First-principles data

* cubic intermetallic LuIn3 (No. 221), (001) plane strained biaxially by -3.6%: PBE+D3 atomic volume 22.8 Å³ per atom [measured: unstrained LuIn3 (Pm-3m): volume = 23.59 Å³/atom (diffraction)]
* t-platinum dibismuthide, (0001) plane strained biaxially by -1%: DFT-PBE atomic volume 26.9 Å³ per atom [measured: unstrained PtBi2 (Pa-3): volume = 25.09 Å³/atom (diffraction)]